Calculated properties

compound & symmetry & case & theory & result & observed \\
\hline
N5S5Cl & C2/c & P substituting for N (site 1 of 3), 1 in 20 & r2SCAN+D3(BJ) & a 8.052 Å; b lattice parameter 14.23 Å; c 7.147 Å; doped-site bond distance d_avg, averaged over the 2 nearest neighbours 2.055 Å; relative change in mean atomic volume 1.299 % & - \\
ordered YSc₂.₅Al₀.₅N₄ & C2/m & - & DFT-r2SCAN & a 10.11 Å; b lattice parameter 4.608 Å; c 9.207 Å & - \\
Ca₂ScBiO₆ & P2₁/c & As-for-Bi substitution, 1/4 substitution & DFT-r2SCAN & a 5.528 Å; b lattice parameter 5.694 Å; c 9.658 Å; doped-site bond distance d_avg, averaged over the 6 nearest neighbours 1.878 Å; relative change in mean atomic volume -3.024 % & - \\
Zr6C5 & C2/m & - & DFT-r2SCAN & a 5.787 Å; b lattice parameter 10.00 Å; c 5.785 Å & - \\
In6PSb5 & C2 & - & DFT-r2SCAN & a 14.40 Å; b lattice parameter 6.434 Å; c 9.128 Å; theoretical density 5.498 g/cm³; nearest-neighbor distance averaged over all atoms 2.724 Å; conventional-cell β 108.4 ° & - \\
Nb₂VAu₂ & I4/mmm & Ti-for-vanadium substitution, 1/5 substitution & DFT-r2SCAN & a 3.325 Å; c 15.30 Å; doped-site bond distance d_avg, averaged over the 14 nearest neighbours 2.977 Å; relative change in mean atomic volume 0.735 % & - \\
La₆RhSb₂ & P31m & - & DFT-r2SCAN & a 8.749 Å; c 4.228 Å & - \\
InGa4As2Sb3 & I-4m2 & - & DFT-r2SCAN & a 4.257 Å; c 30.32 Å & - \\
In₆NP₃As₂ & Cm & - & DFT-r2SCAN & a 15.27 Å; b lattice parameter 4.112 Å; c 9.802 Å; theoretical density 5.304 g/cm³; nearest-neighbor distance averaged over all atoms 2.445 Å; conventional-cell β 105.8 ° & - \\
Zr₃GeO₈ & I4̄2m & Cr-for-Ge substitution, 1/4 substitution & DFT-HSE06 & a 5.001 Å; c 10.45 Å; doped-site bond distance d_avg, averaged over the 4 nearest neighbours 1.786 Å; relative change in mean atomic volume -0.042 % & - \\
PbTe₃ & P4/nmm & - & DFT-r2SCAN & a 4.511 Å; c 13.18 Å; theoretical density 7.308 g/cm³; nearest-neighbor distance averaged over all atoms 3.166 Å; separation of the closest pair of atoms 3.142 Å & - \\
IrRhZnSn & - & (110)-oriented slab, ~9 Å thick & DFT-PBEsol & a 4.390 Å; b lattice parameter 6.208 Å; nearest-neighbor distance averaged over all atoms 2.625 Å; vertical distance between the top and bottom atoms 7.006 Å & - \\
Sb₂STe₂ & R3̄m & As-for-Sb substitution, 1/14 substitution & r2SCAN+D3(BJ) & a 4.137 Å; c 29.93 Å; doped-site bond distance d_avg, averaged over the 6 nearest neighbours 2.883 Å; relative change in mean atomic volume -0.724 % & - \\
yttrium tetraboride & P4/mbm & Te-for-B substitution (site 2 of 3), 1/32 substitution & DFT-r2SCAN & a 7.244 Å; c 4.086 Å; doped-site bond distance d_avg, averaged over the 3 nearest neighbours 2.107 Å; relative change in mean atomic volume 5.724 % & - \\
ZrTaCo₄ & F4̄3m & - & DFT-PBEsol & a 6.722 Å; theoretical density 11.11 g/cm³; nearest-neighbor distance averaged over all atoms 2.510 Å; average distance from Co to its 6 nearest neighbors 2.376 Å & - \\
ordered MgS₀.₅Se₀.₅ & I4̄2d & - & DFT-HSE06 & a 5.811 Å; c 11.59 Å; theoretical density 2.709 g/cm³; nearest-neighbor distance averaged over all atoms 2.488 Å; separation of the closest pair of atoms 2.460 Å & - \\
YPtAg₂ & I4/mmm & - & DFT-r2SCAN & a 4.048 Å; c 9.201 Å & - \\
iron monoboride & Cmcm & - & DFT-PBEsol & a 2.833 Å; b lattice parameter 7.383 Å; c 2.954 Å & a = 2.951, b = 7.564, c = 2.953 Å (powder, X-ray diffraction, on the paper's own axes) \\
iron disilicide & P4/mmm & Ta-for-Fe substitution, 1/8 substitution & DFT-PBEsol & a 2.745 Å; c 5.127 Å; doped-site bond distance d_avg, averaged over the 8 nearest neighbours 2.498 Å; relative change in mean atomic volume 5.615 % & - \\
MgAg₄Al₂ & R3̄m & Sn-for-Mg substitution, 1/4 substitution & DFT-r2SCAN & a 4.497 Å; c 21.74 Å; doped-site bond distance d_avg, averaged over the 14 nearest neighbours 3.038 Å; relative change in mean atomic volume 2.763 % & - \\
zinc monoselenide & - & Sn-for-Se substitution, 1/16 substitution & DFT-r2SCAN & a 5.701 Å; doped-site bond distance d_avg, averaged over the 4 nearest neighbours 2.610 Å; relative change in mean atomic volume 1.892 % & - \\
YRhPt & Imma & - & DFT-r2SCAN & a 5.341 Å; b lattice parameter 5.360 Å; c 7.581 Å & - \\
Cu3AsSe4 & P-43m & P substituting for Se, 1 in 16 & DFT-r2SCAN & a 5.534 Å; doped-site bond distance d_avg, averaged over the 4 nearest neighbours 2.247 Å; relative change in mean atomic volume -1.260 % & - \\
V₄W₃ & I4/mmm & - & DFT-r2SCAN & a 3.070 Å; c 21.30 Å; theoretical density 12.49 g/cm³; nearest-neighbor distance averaged over all atoms 2.638 Å; separation of the closest pair of atoms 2.630 Å & - \\